Q: What does LDA give for AlN (F-43m)?
A: The average volume per atom is 10.2 A^3/atom.
Measurements on AlN (P63mc) find a volume of 10.43 Å³/atom (diffraction).

Q: What does MACE-MPA-0 (machine-learned potential) give for tetragonal PbZrBa₂O₆ (P4/mmm)?
A: The average volume per atom is 15.9 A^3/atom.

Q: What does LDA give for Nb2RuIrO8 (Imm2)?
A: The average volume per atom is 10.9 A^3/atom.

Task: estimate the LAK result for rosiaite-type PbSb₂O₆ (biaxially strained by -4.5% in the (0001) plane).
Answer: average volume per atom 14.4 A^3/atom
Experimentally, unstrained PbSb2O6 (P-31m) has a volume of 14.49 Å³/atom (diffraction).

Task: estimate the SOGGA11 result for ilmenite-type SnZnO₃.
Answer: average volume per atom 11.9 A^3/atom

Q: What does GGA-PBEsol give for RbMg2Zn2Bi3 (R-3m)?
A: The average volume per atom is 30.5 A^3/atom.

Task: estimate the GGA-PBEsol result for orthorhombic InCu₂BSe₄ (Fmm2) (remark: doubtful: it relaxed to a cell whose proportions differ from the given one's by over 8%).
Answer: average volume per atom 20.0 A^3/atom

Task: estimate the LDA result for MnCd2 (P4/mmm) (remark: not the ground state).
Answer: average volume per atom 19.7 A^3/atom

Task: estimate the r²SCAN result for orthorhombic PdPtGe₂ (Pmn2₁).
Answer: average volume per atom 16.3 A^3/atom

Q: What does r²SCAN give for MnCo2Ni9 (P4/mmm)?
A: The average volume per atom is 10.8 A^3/atom.

Q: What does r2SCAN+SOC give for orthorhombic RuC (Immm)?
A: The average volume per atom is 10.6 A^3/atom.

Task: estimate the MACE-MPA-0 (machine-learned potential) result for B2 RuAl (Pm-3m) (-0.8% biaxial strain in the (110) plane).
Answer: average volume per atom 13.5 A^3/atom
Measurements on unstrained RuAl (Pm-3m) find a volume of 13.39 Å³/atom (diffraction).

Q: What does r2SCAN+D3(BJ) give for monoclinic C₈H₆N₂S₆ (P2₁/c) (0.5 GPa)?
A: The average volume per atom is 12.9 A^3/atom.
When C8H6N2S6 (P21/c) at ambient pressure is measured, the volume is 13.60 Å³/atom (150 K, diffraction).

Task: estimate the GGA-PBEsol result for MgGeS3 (C2/c).
Answer: average volume per atom 20.6 A^3/atom

Task: estimate the r²SCAN result for monoclinic Bi₃SbO₂S₄ (Cm) (6 GPa).
Answer: average volume per atom 20.2 A^3/atom

Task: estimate the PET-OMAD-S (machine-learned potential) result for rhombohedral Y₄Ba₃O₉ (R3) (biaxially strained by +2% in the (101̄0) plane).
Answer: average volume per atom 17.1 A^3/atom

Task: estimate the r2SCAN+D3(BJ) result for monoclinic SnHf₄SSe₉ (Cm).
Answer: average volume per atom 25.2 A^3/atom

Q: What does PET-OMAD-S (machine-learned potential) give for Al2Ti2O7 (C2/c)?
A: The average volume per atom is 11.8 A^3/atom.

Task: estimate the LAK result for LiSc2CSn (P4/mmm).
Answer: average volume per atom 18.0 A^3/atom

Task: estimate the PET-OMat-S+D3(BJ) (machine-learned potential) result for monoclinic C₉H₆CrO₃ (P2₁/m).
Answer: average volume per atom 11.1 A^3/atom
In experiments on C9H6CrO3 (P21/m), the volume is 11.10 Å³/atom (100 K, diffraction).

Q: What does r²SCAN give for Ni3Au2CuSn2 (Pm) (+1.2% uniaxial strain along [100])?
A: The average volume per atom is 15.0 A^3/atom.

Task: estimate the GGA-PBEsol result for monoclinic TaV₂C₂ (C2/c).
Answer: average volume per atom 10.9 A^3/atom

Task: estimate the GGA-PBEsol result for MgZnPt6 (Fm-3m) (-1.6% biaxial strain in the (111) plane).
Answer: average volume per atom 14.4 A^3/atom

Q: What does GGA-PBEsol give for monoclinic Cd₂SrH₆ (C2/m)?
A: The average volume per atom is 15.8 A^3/atom.